Calculated properties

Task: estimate the r2SCAN meta-GGA result for As2 Ca1 Co1 Ru1 (space group No. 119) (remark: doubtful: it includes the strain energy of another functional's geometry).
Answer: enthalpy of formation -0.6 eV atom⁻¹

Task: estimate the HSE06 hybrid DFT result for a (11-20) film of TiAuAl (about 11 Å thick).
Answer: theoretical bandgap energy 0.0 eV

Q: What does DFT (PBEsol) give for Co substituting for Hg in HgTe (space group P3221) (1 in 12) (remark: doubtful: the moment doesn't fit the electron count, so bands are partly filled on this k-mesh)?
A: The total magnetization of the cell is 2.841 μB and the maximum local spin moment is 1.851 μB.

Task: estimate the HSE06 hybrid DFT result for V_Ga^{×} (site 2 of 3) in As2 B1 Ga3 N2 (space group No. 8) (32-site supercell).
Answer: density of states N(E) averaged over approximately E_F ± 0.4 eV 0.150 states/eV per atom

Q: What does HSE06 hybrid DFT give for Bi_Hf in tetragonal hafnium dioxide (1/16 substitution)?
A: The theoretical largest eigenvalue gap in the neighborhood of the Fermi level is 3.671 eV, the theoretical energy gap between occupied and unoccupied states is 1.125 eV, the total magnetization of the cell is 1 μB and the maximum local spin moment is 0.169 μB.
Experimentally, undoped HfO2 (monoclinic, P21/c) has a band gap of 5.54 eV (single crystal, optical measurement quoted from earlier work).

Task: estimate the PBEsol+SOC result for the (110) facet of ordered ZrIn0.5Al0.5 (space group No. 47) (10.0-Å-thick slab).
Answer: density of states N(E) averaged over approximately E_F ± 0.2 eV 0.968 states/eV per atom

Q: What does rMS-RPBEl give for Ag1 As1 Ca1 O4 (space group No. 82)?
A: The hole conductivity effective mass (directional harmonic mean) is 4.941 m_0.

Q: What does rVV10 give for a 2D form of ordered GaSe0.5S0.5 (space group No. 6) (2-layer-thick film)?
A: The electron effective mass m* is 0.16 m_0.

Task: estimate the r2SCAN meta-GGA result for the (100) facet of Fe4 Mn3 (space group No. 107) (4.9-Å-thick slab) (remark: doubtful).
Answer: electron work function 4.0 eV

Q: What does r2SCAN+rVV10 give for C1 Co1 Zr1 (space group No. 189)?
A: The density of states N(E) averaged over approximately E_F ± 0.4 eV is 0.344 states/eV per atom, the spin polarization around the Fermi energy is -32.37 % and the maximum local spin moment is 1.229 μB.

Task: estimate the HSE06 hybrid DFT result for the (100) facet of Au2 Mg1 Sc2 (space group No. 127) (15.3-Å-thick slab) (remark: doubtful: the cells may differ in a second way, such as a distortion that only some of them made, so their differences needn't come from the stated change).
Answer: density of states N(E) averaged over approximately E_F ± 0.2 eV 0.528 states/eV per atom

Task: estimate the HSE06 hybrid DFT result for the (110) facet of Ag1 Al2 V1 (space group No. 123) (3.9-Å-thick slab) (remark: doubtful: it includes the strain energy of another functional's geometry).
Answer: surface formation energy 1.5 J m-2

Q: What does r2SCAN+rVV10 give for Zr_Lu (site 3 of 4) in Lu4 O9 Sr3 (space group No. 146) (1/8 substitution)?
A: The total magnetization of the cell is 1 μB and the maximum local spin moment is 0.062 μB.

Q: What does r2SCAN meta-GGA give for Ca3Zn9InGa2 (space group Fmm2)?
A: The ρ_calc is 5.494 g/cm³, the mean NN distance is 2.640 Å, the a is 6.109 Å, the lattice constant b is 17.93 Å, the cell length c is 10.63 Å and the mean interatomic distance between gallium and its 5 nearest neighbouring atoms is 2.524 Å.

Q: What does DFT (PBEsol) give for As_Te (site 1 of 5) in Cd4 Mg2 Se1 Te5 (space group No. 156) (1/15 substitution) (remark: doubtful)?
A: The total magnetization of the cell is 0.403 μB and the maximum local spin moment is 0.075 μB.

Task: estimate the r2SCAN meta-GGA result for H_i^{×} in vacancy-ordered double perovskite potassium hexabromoosmate(IV) (36-atom supercell, elemental reference states) (remark: doubtful: the cell's symmetry or starting geometry may have kept it from a lower structure).
Answer: E_form 2.2 eV

Q: What does r2SCAN meta-GGA give for Ge_Al in Al2 C3 Ti5 (space group No. 166) (1/8 substitution)?
A: The a is 3.066 Å, the cell length c is 48.20 Å, the average distance from the dopant site to its 12 nearest neighbors is 2.956 Å and the volumetric strain based on volume per atom is -0.512 %.

Task: estimate the DFT (PBEsol) result for Mo substituting for Ge in Ge (space group P-3m1) (1 in 36).
Answer: total magnetization of the cell 2 μB and maximum local spin moment 1.289 μB

Q: What does HSE06 hybrid DFT give for the (100) facet of Bi1 Ti2 (space group No. 139) (8.1-Å-thick slab) (remark: doubtful: it includes the strain energy of another functional's geometry)?
A: The surface formation energy is 1.4 J m-2.

Task: estimate the r2SCAN meta-GGA result for PtGe2 (space group P21/c).
Answer: shortest interatomic distance 2.483 Å

Task: estimate the OFR2 result for C3 Si2 Zr1 (space group No. 25).
Answer: theoretical energy gap between occupied and unoccupied states 0.140 eV

Q: What does r2SCAN meta-GGA give for S_Te in As3 Sc4 Te1 (space group No. 65) (1/4 substitution)?
A: The density of states N(E) averaged over approximately E_F ± 0.4 eV is 0.280 states/eV per atom.

Task: estimate the r2SCAN+D3(BJ)-ATM result for a neutral Rb vacancy in CsRbCdHgSb2 (space group P3m1) (24-atom cell, from the pure elements) (remark: doubtful: it includes the strain energy of another functional's geometry).
Answer: E_form 2.6 eV

Task: estimate the PBEsol+DMFT result for Os substituting for Fe in SrRuFeO6 (space group P312) (1 in 6).
Answer: largest local d moment surviving at long times in the paramagnet 2.912 μB and maximum instantaneous local moment of a d shell 3.153 μB

Task: estimate the HSE06 hybrid DFT result for Vac_O^{×} (next to 1 Mo) in Mo1 O10 Ti1 V2 (space group No. 75) (28-atom supercell, elemental reference states) (remark: doubtful: it includes the strain energy of another functional's geometry).
Answer: E_form 3.6 eV

Q: What does PBEsol+SOC give for a neutral Pb-on-Se antisite (site 4 of 4) in MgPb2Se3 (space group P-3m1) (48-atom cell) (remark: doubtful)?
A: The total magnetization of the cell is 0.179 μB and the maximum local spin moment is 0.032 μB.

Task: estimate the r2SCAN meta-GGA result for Cu_Pt^{×} (site 3 of 4) in Cu2 Pt9 W1 (space group No. 123) (48-site supercell).
Answer: density of states N(E) averaged over approximately E_F ± 0.4 eV 0.846 states/eV per atom

Q: What does DFT (PBEsol) give for the (100) facet of Au2 Si2 Tb1 (space group No. 139) (4.2-Å-thick slab)?
A: The net magnetization is 1.2 Bohr magnetons per atom.

Q: What does rev-vdW-DF2 give for the (001) facet of Ge1 Nb1 Ta1 (space group No. 62) (12.7-Å-thick slab)?
A: The density of states N(E) averaged over approximately E_F ± 0.2 eV is 0.587 states/eV per atom.

Task: estimate the DFT (PBEsol) result for As1 Au3 Cs1 Rb2 Sb1 (space group No. 8).
Answer: theoretical bandgap energy 1.1 eV

Q: What does DFT (PBEsol) give for Cs1 Gd1 Te4 (space group No. 125)?
A: The net magnetization is 1.2 Bohr magnetons per atom.

Q: What does r2SCAN+D3(BJ)-ATM give for Vac_Ag^{×} in Ag1 Be1 O4 V1 (space group No. 82) (35-site supercell)?
A: The total magnetization of the cell is 1 μB and the maximum local spin moment is 0.143 μB.